Computed values

ZnGa2SeSTe2 (No. 1), ε_biax = -3% in the (100) plane | DFT-LDA | volume: 24.3 Å3/atom
NaVCl$_6$ (R$\bar{3}$) | BEEF-vdW | theoretical minimum direct band gap: 0.909 eV
HgZnSSe (R3m) | GGA-PBEsol | lowest optical phonon frequency at Γ (imaginary shown as negative): 21.68 cm⁻¹
ZnO (P3m1), -1.2% biaxial strain in the (0001) plane | r2SCAN meta-GGA | volume: 11.6 Å3/atom; vs experimental value: unstrained ZnO (P63mc): volume 11.90 Å³/atom (293 K, diffraction)